Ba2CaMoO6 (C2/m)
functional: SevenNet-l3i5 (machine-learned potential)
volume: 15 Å³ per atom
lab value: Ba2CaMoO6 (Fm-3m): volume = 14.71 Å³/atom (diffraction)

Ag3PSe4 (Pmn2_1), Al at the Ag position (Al(Ag)) (site 2 of 2), on 1 of 12 sublattice sites
functional: r2SCAN+rVV10
substitution energy: -0.6 eV

AsP5 (Cm)
functional: r2SCAN+D3(BJ)
lattice constant a: 10.68 Å
lattice constant b: 3.339 Å
lattice constant c: 8.047 Å
density: 3.123 g/cm³
mean distance to the nearest neighbour: 2.245 Å
β of the conventional cell: 121.6 °

CoMgO3 (R-3), (0001)-oriented surface, 18.0 Å thick film
functional: r²SCAN
work function: 7.2 eV

AtBaBiSr (R3m)
functional: GGA-PBEsol
energy of formation: -1.3 eV per atom

SiTe (P-3m1), I at the Te position (I(Te)) (site 3 of 3), on 1 of 24 sublattice sites
functional: SCAN+rVV10
density of states within about 0.4 eV of the Fermi level: 0.164 states/eV per atom

Se2Te4W3 (P-6m2), P at the Te position (P(Te)) (site 1 of 2), on 1 of 16 sublattice sites
functional: r2SCAN+rVV10
remark: doubtful: the moment doesn't fit the electron count, so bands are partly filled on this k-mesh
net spin moment of the cell: 0.625 μB
largest spin moment on one atom: 0.091 μB

NiAgCu2 (R-3m)
functional: r²SCAN
elastic constant C13: 98.59 GPa
elastic constant C33: 249.4 GPa
elastic constant C44: 42.62 GPa
Poisson's ratio (Hill average): 0.346
longitudinal speed of sound in a polycrystal: 4.825 km/s
transverse speed of sound in a polycrystal: 2.342 km/s